r²SCAN gives CaAgAl<sub>3</sub> (Cmcm, #63) an E<sub>f</sub> of -0.30 eV atom⁻¹. r2SCAN+U gives FeOF (P2<sub>1</sub>/c, #14) a hole effective mass m<sub>h</sub>* at 2° from the (001) normal of 1.9 m_e, a hole effective mass along the b axis of 4.0 m_e and an effective mass of holes at 2° to the a-axis of 13 m_e. r2SCAN+rVV10 gives BaAs<sub>2</sub>Se<sub>4</sub> (Cc, #9) an E<sub>f</sub> of -0.76 eV atom⁻¹. r²SCAN gives Sr3Pd4Si4 (Immm) a mean Sr Bader volume of 18.3 Å^3, a mean Pd Bader volume of 23.7 Å^3 and a mean Si Bader volume of 20.2 Å^3. r²SCAN predicts that SrSc3(BO3)4 (R32) has a magnitude of C<sub>Q</sub>(Sc) of 11.1 MHz and a highest zero-field quadrupole resonance frequency of the Sc nuclei of 2.25 MHz. r²SCAN predicts that Y<sub>11</sub>Nb<sub>3</sub>O<sub>24</sub> (P1, #1) has a mean Y Bader volume of 12.4 Å^3, a mean Nb Bader volume of 9.4 Å^3 and a mean O Bader volume of 14.3 Å^3. r2SCAN+rVV10 predicts that CsNaAgBr<sub>3</sub> (P2<sub>1</sub>/m, #11) has an E<sub>f</sub> of -1.40 eV atom⁻¹. r²SCAN gives orthorhombic strontium zinc titanium sulfide Sr2ZnTiS5 (Cmc21) a V<sub>zz</sub> at the Zn nucleus of 8.25 ×10²¹ V/m², a η<sub>Q</sub>(Zn) of 0.34, a magnitude of C<sub>Q</sub>(Zn) of 24.3 MHz, a highest zero-field quadrupole resonance frequency of the Zn nuclei of 7.14 MHz, a V<sub>zz</sub> at the Ti nucleus of -4.08 ×10²¹ V/m² and a η<sub>Q</sub>(Ti) of 0.37. r2SCAN+U predicts that Ba<sub>2</sub>CoO<sub>4</sub> (P2<sub>1</sub>/c, #14) has a largest local spin moment inside an integration sphere of 2.94 μ_B and an energy of the most stable non-altermagnetic spin configuration with respect to the most stable altermagnetic one of -4.8 meV per magnetic atom. In experiments on Ba2CoO4 (P21/c), the ordered moment is 2.69 μB (for Co, at 5 K, by neutron diffraction, on a single crystal). r²SCAN gives La2PtAl6Ge4 (R-3m) an ε<sub>1</sub> at 633 nm of 6.1 and an imaginary part of the dielectric function at 633 nm of 23. r2SCAN+rVV10 predicts that C<sub>13</sub>H<sub>17</sub>NO<sub>2</sub>S (P-1, #2) has a V<sub>zz</sub> at the N nucleus of -7.28 ×10²¹ V/m², a η<sub>Q</sub>(N) of 0.50, a magnitude of C<sub>Q</sub>(N) of 3.60 MHz, a highest zero-field quadrupole resonance frequency of the N nuclei of 3.15 MHz, a V<sub>zz</sub> at the S nucleus of -19.4 ×10²¹ V/m² and a η<sub>Q</sub>(S) of 1. r²SCAN predicts that Sc<sub>6</sub>Zn<sub>23</sub>Ge (Fm-3m, #225) has a reflectivity at 450 nm of 53 %, a reflectivity at 550 nm of 54 %, a reflectivity at 633 nm of 60 % and a reflectivity at 650 nm of 60 %. r²SCAN predicts that Ba<sub>3</sub>Zn<sub>2</sub>Ge<sub>4</sub> (C2/m, #12) has an elastic shear modulus of 35.9 GPa, a Young's modulus of 86.0 GPa, a negative ratio of transverse to axial strain of 0.20, a density of 5.60 g/cm3, a bulk modulus B of 47.0 GPa and a universal elastic anisotropy (A<sub>U</sub>) of 0.10. r²SCAN predicts that Y<sub>2</sub>MnGe<sub>2</sub> (C2/m, #12) has a logarithmic volume derivative of the magnetic moment of 0.54 and a bulk modulus B of 82.5 GPa. r²SCAN predicts that Ag<sub>2</sub>BO<sub>2</sub>F (Cmcm, #63) has a formation energy relative to the convex hull of 89 meV per atom, an E<sub>coh</sub> per atom of 4.51 eV atom⁻¹ and a density of 5.11 g/cm3. r²SCAN gives Y<sub>2</sub>GeSi<sub>2</sub> (Immm, #71) a B<sub>0</sub> of 83 GPa. r²SCAN predicts that RhIrPd (P-3m1, #164) has a Rh 4d orbital occupancy per atom of 8.1, an occupied Rh 4d band center relative to the Fermi level of -2.95 eV, an Ir 5d orbital occupancy per atom of 7.8, an occupied Ir 5d band center relative to the Fermi level of -4.00 eV, a Pd 4d orbital occupancy per atom of 9.3 and an occupied Pd 4d band center relative to the Fermi level of -2.81 eV. r²SCAN predicts that Ca<sub>2</sub>MgAl (P4/mmm, #123) has an Al 3p orbital occupancy per atom of 3.1 and an occupied Al 3p band center relative to the Fermi level of -1.37 eV. r²SCAN predicts that Sr<sub>2</sub>AgF<sub>8</sub> (Immm, #71) has a mean atomic volume of 13.2 Å3/atom. r2SCAN+U+rVV10 predicts that MgCoCl<sub>4</sub>·8H<sub>2</sub>O (P-1, #2) has a formation energy relative to the convex hull of 0.0 meV per atom and a density of 2.00 g/cm3. r2SCAN+rVV10 predicts that Rb<sub>3</sub>AcTh<sub>2</sub>Te<sub>6</sub> (C2/m, #12) has a Bader partial charge averaged over Rb sites of 0.77 e, a Bader partial charge averaged over Ac sites of 1.78 e, a Bader partial charge averaged over Th sites of 1.92 e and a Bader partial charge averaged over Te sites of -1.32 e. r²SCAN predicts that TiPdZn (I4mm, #107) has a magnitude of C<sub>Q</sub>(Pd) of 8.76 MHz, a highest zero-field quadrupole resonance frequency of the Pd nuclei of 2.63 MHz, a V<sub>zz</sub> at the Zn nucleus of -1.21 ×10²¹ V/m², a η<sub>Q</sub>(Zn) of 0.00, a magnitude of C<sub>Q</sub>(Zn) of 3.56 MHz and a highest zero-field quadrupole resonance frequency of the Zn nuclei of 1.07 MHz. r²SCAN gives TiTaMn2 (P4/mmm) an interband ε<sub>2</sub> at 3 eV of 29 and an interband ε<sub>2</sub> at 5 eV of 19. r2SCAN+U gives Ca<sub>2</sub>ZnFeSi<sub>4</sub>O<sub>12</sub> (C2, #5) a Zn 3d orbital occupancy per atom of 10, a zinc 3d band centre (filled states only, valence band top at zero) of -5.67 eV, a Fe 3d orbital occupancy per atom of 6.2, an iron 3d band centre (filled states only, valence band top at zero) of -3.25 eV, a Si 3p orbital occupancy per atom of 0.9 and a silicon 3p band centre (filled states only, valence band top at zero) of -6.76 eV.